First-principles data

In experiments on unstrained WP2 (Cmc21), the band gap is 0 eV (a metal, no gap). When alpha-WP₂ (under +5.4% shear between [100] and [010]) is calculated with DFT-HSE06, the calculated electronic band gap is 0.00 eV.

When tetragonal Al₂PBi (#122) is calculated with DFT-PBEsol (remark: doubtful), the ε(0) is 15.0.

We ran DFT-HSE06 on monoclinic AlWO₄ (#12) (+1% biaxial strain parallel to (001)) (remark: without LO-TO splitting) and found that its ω_max(Γ) is 899 1/cm.

We ran DFT-PBEsol on HfNb2TiN2 (Pm) (remark: without LO-TO splitting) and found that its ω_max(Γ) is 597 1/cm.

When rhombohedral Li₂RbSb (#166) is calculated with DFT-HSE06, the calculated electronic band gap is 1.15 eV.

We ran PET-OMat-S (machine-learned potential) on MgScCu (I4mm) (remark: without LO-TO splitting) and found that its ω_max(Γ) is 238 1/cm.

Experiment gives BeO (wurtzite, P63mc) a static permittivity of 6.5 (293 K, at 1 MHz). We ran DFT-r2SCAN on BeO (F-43m) and found that its ε(0) is 6.9.

We ran DFT (LDA) on tetragonal ZnRh₂Hf (#123) (remark: without LO-TO splitting) and found that its ω_max(Γ) is 239 1/cm.

When B20 GaPd is calculated with rSCAN (remark: doubtful), the density of states within about 0.2 eV of the Fermi energy is 0.240 states/eV per atom.

We ran DFT-PBEsol on VRh2Ga (Fm-3m) (remark: doubtful: the cell is unstable against strain in DFT) and found that its elastic constant C11 is 179.8 GPa, its elastic constant C12 is 252.0 GPa and its elastic constant C44 is 91.44 GPa.

When tetragonal ZnPt₂Fe (#123) is calculated with DFT-r2SCAN, the length of lattice vector a is 2.799 Å, the lattice constant c is 7.168 Å, the mass per unit volume is 15.12 g/cc and the mean nearest-neighbor separation is 2.668 Å.

When rhombohedral ordered Cd₀.₆Hg₀.₄S (#160) ([0001] axis strained uniaxially by -1%) is calculated with PBEsol+D3, the calculated electronic band gap is 0.41 eV.

When rhombohedral InCoBa₂ (#160) is calculated with DFT-r2SCAN (remark: without LO-TO splitting), the ω_max(Γ) is 171 1/cm.

When triclinic Ge₄RuP₄ (#1) is calculated with vdW-DF2, the hole effective mass (harmonic mean over directions) is 1.099 m_0.

We ran DFT-HSE06 on monoclinic TiW₂Ta (#6) and found that its average volume per atom is 16.4 A^3/atom.

When Au2MnGeS4 (I-4) (on the lattice of Ag2MnGeS4) is calculated with DFT-HSE06, the calculated electronic band gap is 1.21 eV.